DFT results

With sX-LDA, we obtain for antiperovskite InLa$_{3}$O (space group Pm$\bar{3}$m, no. 221) a mean atomic volume of 25.5 Å³/atom. With r2SCAN, we obtain for dimanganese boride (space group I4/mcm, no. 140) (at 8 gigapascals) a mean atomic volume of 8.4 Å³/atom. In the lab, Mn2B (I4/mcm) at ambient pressure shows a volume of 9.29 Å³/atom (diffraction). Calculations on antiperovskite Mg$_{3}$NSb (at 10 gigapascals) with MACE-MPA-0+D3(BJ) (machine-learned potential) yield a mean atomic volume of 14.7 Å³/atom. With r2SCAN, we obtain for C15 Co$_{2}$Nb (space group Fd$\bar{3}$m, no. 227) ([111] axis strained uniaxially by +1%) a mean atomic volume of 12.4 Å³/atom. In experiments on unstrained Co2Nb (Fd-3m), the volume is 12.95 Å³/atom (diffraction). Calculations on L12 Pt3Sn (space group Pm-3m) (+2% biaxial strain in the (001) plane) with rev-vdW-DF2 yield a mean atomic volume of 17.1 Å³/atom. When unstrained Pt3Sn (Pm-3m) is measured, the volume is 16.00 Å³/atom (diffraction). Calculations on Cd$_{4}$Mo (space group Im$\bar{3}$m, no. 229) with HSE06 yield a mean atomic volume of 28.5 Å³/atom. Calculations on In$_{4}$Cu (space group Pm$\bar{3}$m, no. 221) with PET-OMat-S (machine-learned potential) yield a mean atomic volume of 27.2 Å³/atom. With HSE06, we obtain for eta-manganese(II) nitride (space group I4/mmm, no. 139) (+3% equibiaxial strain in (001)) a mean atomic volume of 11.9 Å³/atom. With r2SCAN, we obtain for RhScTe (space group F$\bar{4}$3m, no. 216) a mean atomic volume of 20.6 Å³/atom. With r2SCAN, we obtain for Mg2Cd2S3Se (space group Cm) a mean atomic volume of 24.9 Å³/atom. With HISS, we obtain for InB3Sb4 (space group Cm) a mean atomic volume of 21.2 Å³/atom. With MACE-MPA-0 (machine-learned potential), we obtain for Al$_{4}$SbAsBi$_{2}$ (space group I$\bar{4}$, no. 82) a mean atomic volume of 29.6 Å³/atom.